DFT results

## tetragonal Cs2KNiF5 (space group #127)
PBE+U results
largest local magnetic moment (spin contribution): 1.780 Bohr magnetons

## tetragonal Rb3CdNi2F9 (space group #123)
r2SCAN results
largest local magnetic moment (spin contribution): 1.780 Bohr magnetons

## rutile NiF2
PBEsol results
largest local magnetic moment (spin contribution): 1.630 Bohr magnetons
observed: ordered moment 1.96 μB (rutile with small orthorhombic distortion below TN, single crystal, for Ni, 10 K, high-energy nonresonant magnetic x-ray diffraction)

## MnBi2S2Te2, two-dimensional structure
HSE06 results
largest local magnetic moment (spin contribution): 4.487 Bohr magnetons

## orthorhombic AgCuCoO2 (space group #62)
r2SCAN results
largest local magnetic moment (spin contribution): 2.460 Bohr magnetons

## triclinic NaFeGe3O8 (space group #2)
PBE+U results
largest local magnetic moment (spin contribution): 4.260 Bohr magnetons

## Sr2TiMnO6 (space group P4/mmm), +3% shear strain between [110] and [001]
LDA results
remark: not the ground state
largest local magnetic moment (spin contribution): 2.499 Bohr magnetons
E_strain: 3.795 meV/atom
σ_shear: 3.682 GPa

## monoclinic Na2Mn2O3F2 (space group #12)
PBE+U results
largest local magnetic moment (spin contribution): 3.990 Bohr magnetons

## orthorhombic ZrMn6Al6 (space group #71)
PBE results
largest local magnetic moment (spin contribution): 1.700 Bohr magnetons

## trigonal MnWSb2 (space group #164), under 3 GPa
LAK results
largest local magnetic moment (spin contribution): 3.562 Bohr magnetons

## tetragonal MnAs2O4 (space group #135)
r2SCAN results
largest local magnetic moment (spin contribution): 4.510 Bohr magnetons

## cubic LiSrTiH6 (space group #216), -3% uniaxial strain parallel to [111]
r2SCAN results
largest local magnetic moment (spin contribution): 0.804 Bohr magnetons

## Mo3ReS5Se3 (space group P3m1), +0.8% biaxial strain in the (0001) plane
PBE+D3(BJ) results
largest local magnetic moment (spin contribution): 0.338 Bohr magnetons
E_strain: 1.459 meV/atom
mean in-plane stress σ∥ (positive = tensile): 1.581 GPa

## CrOCl, two-dimensional structure, isotropic in-plane strain of +0.8%
RPBE+U results
largest local magnetic moment (spin contribution): 3.025 Bohr magnetons
E_strain: 1.125 meV/atom
mean in-plane stress (σxx + σyy)/2 (negative in compression): 1.224 N/m

## rhombohedral FeInO3 (space group #155), under 4 GPa
r2SCAN results
largest local magnetic moment (spin contribution): 3.807 Bohr magnetons

## hexagonal Sr3VCr2O9 (space group #194)
r2SCAN results
largest local magnetic moment (spin contribution): 2.290 Bohr magnetons

## monoclinic Mn4PbO8 (space group #12)
PBE+U results
largest local magnetic moment (spin contribution): 4.340 Bohr magnetons

## orthorhombic K3MnB2O6 (space group #58)
PBE+U results
largest local magnetic moment (spin contribution): 3.820 Bohr magnetons

## orthorhombic CaCoF4 (space group #65)
mBJ results
largest local magnetic moment (spin contribution): 2.862 Bohr magnetons

## rhombohedral MnSe (space group #166), (0001) in-plane biaxial strain of +1.5%, no out-of-plane cell relaxation
AM05+U results
largest local magnetic moment (spin contribution): 4.487 Bohr magnetons

## tetragonal Pb2FeNbO6 (space group #123)
HSEsol results
largest local magnetic moment (spin contribution): 4.250 Bohr magnetons
observed: PbFe0.5Nb0.5O3 (alloy, rhombohedral perovskite, R3): ordered moment 2.55 μB (polycrystal, for Fe, 4.2 K, neutron diffraction)

## cubic La12Co6Pb (space group #204)
PBE results
largest local magnetic moment (spin contribution): 0.000 Bohr magnetons

## orthorhombic Cr2OSCl2 (space group #25), constrained to the Cr2OSBr2 lattice
SCAN results
largest local magnetic moment (spin contribution): 3.025 Bohr magnetons

## tetragonal GdErV2O8 (space group #119)
r2SCAN results
largest local magnetic moment (spin contribution): 6.881 Bohr magnetons